Calculated properties

| compound | symmetry | theory | computed energy band gap [eV] | expt. |
|---|---|---|---|---|
| tetragonal SrPd4SnP2 | P4/mmm | DFT-HSE06 | 0.00 | - |
| tetragonal Hf3Mn2Ni | P4/mmm | DFT-r2SCAN | 0.00 | - |
| orthorhombic Ca6Ge5N2 | Pmmn | DFT-HSE06 | 0.00 | - |
| Cu3(TeO3)2Cl2 | C2/m | DFT-HSE06 | 3.19 | - |
| hexagonal HfTiP2 | P-6m2 | DFT-r2SCAN | 0.00 | - |
| orthorhombic Ta2NbGe6 | C222 | DFT-r2SCAN | 0.00 | - |
| rhombohedral K4LaCe3S8 | R-3m | DFT-HSE06 | 2.99 | - |
| orthorhombic C6H5BrN2O2 | Pna21 | DFT-HSE06 | 2.84 | - |
| inverse spinel CuGa2O4 | Imma | DFT-HSE06 | 3.21 | CuGa2O4 (amorphous): optical gap = 3.59 eV (film, as-deposited by RF sputtering, not crystallized, Tauc plot) |
| trigonal NaBiMnF6 | P-31c | DFT-HSE06 | 4.78 | - |
| tetragonal Ag3CuCl4 | I-42m | r2SCAN+rVV10 | 0.60 | - |
| monoclinic RbY(NH2)4 | C2/c | DFT-HSE06 | 4.07 | - |
| K3LiV2Cl9 | C2/m | r2SCAN+U | 0.00 | - |
| La2GaN3 | C2/c | GW (G₀W₀@r2SCAN) | 2.61 | - |
| CdZn3Se4 | P-43m | DFT-HSE06 | 2.10 | CdZn3Se4 (alloy, F-43m): band gap = 2.46 eV (film, 15 K, photoluminescence) |
| BiAuOS | P21 | DFT-HSE06 | 1.98 | - |